{"formula": "AgSrBa2(010)", "sg": "Pnma, No. 62", "case": "11.1-Å-thick slab", "xc": "BLYP", "remark": "doubtful: it includes the strain energy of another functional's geometry", "specific surface energy [J m-2]": 0.46}
{"formula": "Nb", "sg": "Im-3m", "xc": "r²SCAN-L", "mean atomic volume [Å^3/atom]": 18.1, "experiment": "volume = 18.56 Å³/atom (diffraction)"}
{"formula": "β-Lu2Si2O7", "case": "rhodium dopant on a silicon site (Rh_Si), 25% Rh doping", "xc": "optB88-vdW", "remark": "doubtful", "calculated largest energy gap near the Fermi level [eV]": 0.766, "experiment": "undoped Lu2Si2O7 (C2/m): optical gap = 7.15 eV (10 K, exciton peak in synchrotron VUV luminescence excitation)"}
{"formula": "Cu2C3S3", "sg": "P-1, No. 2", "case": "vanadium dopant on a copper site (site 1 of 3), on 1 of 8 sublattice sites", "xc": "HSE06", "remark": "doubtful: the cells may be in different spin or electronic states, so their differences needn't come from the stated change", "average DOS within approximately ±0.4 eV of the Fermi level [states/eV per atom]": 0.070}